DFT results

With DFT (PBE), we obtain for PbSi2Ge3 (space group C222) a unit-cell parameter a of 5.838 Å, a unit cell dimension b of 17.53 Å, a c-axis lattice parameter of 5.890 Å, a ρ of 5.303 g/cm³ and a ⟨dNN⟩ of 2.495 Å.

Calculations on PbSSeSn (space group Amm2, No. 38) (ε_[100] = -0.8%, uniaxial) with rev-vdW-DF2 yield a unit-cell parameter a of 4.256 Å, a unit cell dimension b of 4.228 Å, a c-axis lattice parameter of 11.76 Å, a ρ of 6.857 g/cm³, a ⟨dNN⟩ of 2.726 Å and a minimum first-shell distance around Se of 2.695 Å.

Calculations on Ba₃GeS₄ (space group Pm-3m, No. 221) with DFT (PBEsol) yield a unit-cell parameter a of 6.191 Å, a ρ of 4.288 g/cm³ and a ⟨dNN⟩ of 3.096 Å.

Calculations on Co₃Mn₃Pt₂ (space group P4mm, No. 99) (biaxially strained by -1% in the (001) plane) with DFT (PBE) (remark: not the ground state) yield a unit-cell parameter a of 3.748 Å, a c-axis lattice parameter of 7.540 Å, a ρ of 11.47 g/cm³, a ⟨dNN⟩ of 2.571 Å, a minimum first-shell distance around Mn of 2.603 Å and a first-shell Mn bond distance (max.) of 2.817 Å.

Calculations on ordered InP₀.₅Sb₀.₅ (space group P3m1, No. 156) with DFT-LDA yield a unit-cell parameter a of 4.319 Å, a c-axis lattice parameter of 7.145 Å, a ρ of 5.499 g/cm³, a ⟨dNN⟩ of 2.595 Å, a minimum first-shell distance around P of 2.528 Å and a first-shell P bond distance (max.) of 2.600 Å.

Calculations on ordered Mg₀.₇₅Zn₀.₂₅O (space group P3m1, No. 156) with DFT (PBEsol) yield a unit-cell parameter a of 3.284 Å, a c-axis lattice parameter of 10.18 Å, a ρ of 3.532 g/cm³, a ⟨dNN⟩ of 1.976 Å, a minimum first-shell distance around O of 1.966 Å and a first-shell O bond distance (max.) of 1.998 Å.

With PBE+D3(BJ), we obtain for ordered W₀.₅Mo₀.₅Se₂ (space group P-6m2, No. 187) a unit-cell parameter a of 3.279 Å, a c-axis lattice parameter of 12.76 Å, a ρ of 8.325 g/cm³, a ⟨dNN⟩ of 2.532 Å, a minimum first-shell distance around W of 2.536 Å and a first-shell W bond distance (max.) of 2.536 Å.

With DFT (PBEsol), we obtain for PtNi3GeSi3 (space group Pm) (+1.5% uniaxial strain along [100]) a unit-cell parameter a of 5.344 Å, a unit cell dimension b of 3.392 Å, a c-axis lattice parameter of 5.735 Å, a ρ of 8.435 g/cm³, a ⟨dNN⟩ of 2.323 Å and a minimum first-shell distance around Ge of 2.361 Å.

With DFT-LDA, we obtain for ordered Si₀.₅Ge₀.₂₅Sn₀.₂₅ (space group P3m1, No. 156) a unit-cell parameter a of 4.036 Å, a c-axis lattice parameter of 13.34 Å, a ρ of 4.368 g/cm³, a ⟨dNN⟩ of 2.425 Å, a minimum first-shell distance around Ge of 2.370 Å and a first-shell Ge bond distance (max.) of 2.628 Å.

Calculations on Ta2VN3 (space group P-6) (-0.8% uniaxial strain along [1-100]) with DFT (PBEsol) yield a unit-cell parameter a of 5.059 Å, a c-axis lattice parameter of 2.822 Å, a ρ of 12.01 g/cm³, a ⟨dNN⟩ of 2.042 Å, a minimum first-shell distance around Ta of 2.012 Å and a first-shell Ta bond distance (max.) of 2.129 Å.

Calculations on 4H-Ge (space group P63/mmc) (+2.4% biaxial strain in the (0001) plane) with DFT (PBE) yield a unit-cell parameter a of 4.171 Å, a c-axis lattice parameter of 13.23 Å, a ρ of 4.840 g/cm³, a ⟨dNN⟩ of 2.509 Å, a minimum first-shell distance around Ge of 2.495 Å and a first-shell Ge bond distance (max.) of 2.537 Å. When unstrained Ge (4-layer polytype, P63/mmc) is measured, a = 3.99, c = 13.107 Å (powder X-ray diffraction refinement). When unstrained Ge (cubic, Fd-3m) is measured, the density is 5.33 g/cm³ (298 K).

Calculations on Li5F3Cl2 (space group R-3m) (at 1.5 GPa) with r2SCAN meta-GGA yield a unit-cell parameter a of 3.169 Å, a c-axis lattice parameter of 37.84 Å, a ρ of 2.461 g/cm³, a ⟨dNN⟩ of 2.177 Å, a minimum first-shell distance around Cl of 2.387 Å and a first-shell Cl bond distance (max.) of 2.388 Å.

Calculations on TiAl3C3 (space group P63/mmc) (+1% biaxial strain in the (0001) plane) with DFT (PBE) yield a unit-cell parameter a of 3.343 Å, a c-axis lattice parameter of 16.25 Å, a ρ of 3.481 g/cm³, a ⟨dNN⟩ of 2.051 Å, a minimum first-shell distance around Al of 1.930 Å and a first-shell Al bond distance (max.) of 2.048 Å.

With DFT (PBEsol), we obtain for AuCuSn₂ (space group Imm2, No. 44) (biaxially strained by -1% in the (010) plane) a unit-cell parameter a of 4.185 Å, a unit cell dimension b of 21.27 Å, a c-axis lattice parameter of 7.276 Å, a ρ of 10.21 g/cm³, a ⟨dNN⟩ of 2.656 Å and a minimum first-shell distance around Au of 2.648 Å.

With DFT (PBEsol), we obtain for MgMnSeTe (space group Pm, No. 6) (ε_[001] = -1%, uniaxial) a unit-cell parameter a of 6.886 Å, a unit cell dimension b of 3.957 Å, a c-axis lattice parameter of 6.804 Å, a ρ of 5.431 g/cm³, a ⟨dNN⟩ of 2.735 Å and a minimum first-shell distance around Te of 2.810 Å.

With DFT (PBEsol), we obtain for Co₃RuSi₈ (space group C2/m, No. 12) a unit-cell parameter a of 12.62 Å, a unit cell dimension b of 3.778 Å, a c-axis lattice parameter of 6.646 Å, a ρ of 5.324 g/cm³, a ⟨dNN⟩ of 2.306 Å and a β (conventional cell) of 98.33 deg.

With rev-vdW-DF2, we obtain for beta-tin monosulfide (space group Cmcm, No. 63) (ε_[001] = +2.4%, uniaxial) a unit-cell parameter a of 4.041 Å, a unit cell dimension b of 11.48 Å, a c-axis lattice parameter of 4.200 Å, a ρ of 5.141 g/cm³, a ⟨dNN⟩ of 2.599 Å and a minimum first-shell distance around S of 2.599 Å. As measured, unstrained SnS (Pnma) has a density of 5.08 g/cm³ (288 to 298 K).

With DFT (PBE), we obtain for ordered Cd₀.₂Zn₀.₈S (space group I-4m2, No. 119) (biaxially strained by +3% in the (110) plane) a unit-cell parameter a of 3.893 Å, a c-axis lattice parameter of 28.72 Å, a ρ of 4.084 g/cm³, a ⟨dNN⟩ of 2.402 Å, a minimum first-shell distance around Cd of 2.565 Å and a first-shell Cd bond distance (max.) of 2.565 Å.

With rev-vdW-DF2, we obtain for NbTe₄W (space group P-6m2, No. 187) (ε_[1-100] = +2.4%, uniaxial) a unit-cell parameter a of 3.661 Å, a c-axis lattice parameter of 13.81 Å, a ρ of 8.282 g/cm³, a ⟨dNN⟩ of 2.770 Å, a minimum first-shell distance around Nb of 2.793 Å and a first-shell Nb bond distance (max.) of 2.809 Å.

Calculations on Al₄GdIr₂Pr (space group Immm, No. 71) with PBE+U yield a unit-cell parameter a of 4.207 Å, a unit cell dimension b of 9.357 Å and a c-axis lattice parameter of 16.77 Å.

With DFT (PBE), we obtain for BiNbO₆Pb₂ (space group Amm2, No. 38) (ε_[001] = -1%, uniaxial) a unit-cell parameter a of 8.077 Å, a unit cell dimension b of 6.408 Å, a c-axis lattice parameter of 6.951 Å, a ρ of 7.497 g/cm³, a ⟨dNN⟩ of 2.072 Å and a minimum first-shell distance around Nb of 1.828 Å.

Calculations on PtSe₂Zn (space group P-3m1, No. 164) with DFT (PBE) yield a unit-cell parameter a of 4.143 Å, a c-axis lattice parameter of 5.310 Å, a ρ of 8.803 g/cm³ and a ⟨dNN⟩ of 2.664 Å.

Calculations on B1 sodium chloride with r2SCAN meta-GGA yield a unit-cell parameter a of 5.593 Å, a ρ of 2.218 g/cm³ and a ⟨dNN⟩ of 2.797 Å. Experimentally, NaCl (Fm-3m) has a = 5.64 Å (cubic) and a density of 2.2 g/cm³ (halite).

With DFT (PBEsol), we obtain for HfN₅Ti₂Zr₂ (space group R3m, No. 160) a unit-cell parameter a of 3.123 Å, a c-axis lattice parameter of 38.13 Å, a ρ of 8.144 g/cm³, a ⟨dNN⟩ of 2.192 Å, a minimum first-shell distance around Ti of 2.135 Å and a first-shell Ti bond distance (max.) of 2.179 Å.

Calculations on Gd₂O₁₀Rb₂Ti₃ (space group I4/mmm, No. 139) with PBE+U yield a unit-cell parameter a of 3.897 Å and a c-axis lattice parameter of 30.72 Å.

With PBE+U, we obtain for Ca₃MnNb₂O₉ (space group P-3m1, No. 164) a unit-cell parameter a of 5.690 Å and a c-axis lattice parameter of 7.291 Å.

With DFT (PBE), we obtain for Fe2HgZn4 (space group P2/m) a unit-cell parameter a of 8.968 Å, a unit cell dimension b of 2.672 Å, a c-axis lattice parameter of 8.986 Å and a β (conventional cell) of 90.40 deg.

With DFT (PBE), we obtain for SnGeSi2O8 (space group C2) (+1% uniaxial strain along [100]) a unit-cell parameter a of 7.346 Å, a unit cell dimension b of 7.240 Å, a c-axis lattice parameter of 7.345 Å, a ρ of 3.192 g/cm³, a ⟨dNN⟩ of 1.683 Å and a minimum first-shell distance around O of 1.646 Å.

With DFT (PBE), we obtain for K₂O₄ZnZr (space group F-43m, No. 216) a unit-cell parameter a of 8.953 Å, a ρ of 2.766 g/cm³, a ⟨dNN⟩ of 2.377 Å, a minimum first-shell distance around O of 1.929 Å and a first-shell O bond distance (max.) of 1.948 Å.

Calculations on ordered AlP₀.₅As₀.₅ (space group R3m, No. 160) with DFT (PBEsol) yield a unit-cell parameter a of 3.941 Å, a c-axis lattice parameter of 19.32 Å, a ρ of 3.064 g/cm³, a ⟨dNN⟩ of 2.393 Å, a minimum first-shell distance around P of 2.371 Å and a first-shell P bond distance (max.) of 2.396 Å.

With DFT-LDA, we obtain for ordered PbS₀.₆Te₀.₄ (space group I4/mmm, No. 139) a unit-cell parameter a of 4.318 Å, a c-axis lattice parameter of 30.25 Å, a ρ of 8.170 g/cm³, a ⟨dNN⟩ of 2.925 Å, a minimum first-shell distance around Te of 3.066 Å and a first-shell Te bond distance (max.) of 3.254 Å.

Calculations on CoNiO₄Sn (space group Imma, No. 74) with PBE+U yield a unit-cell parameter a of 6.072 Å, a unit cell dimension b of 6.296 Å and a c-axis lattice parameter of 8.652 Å.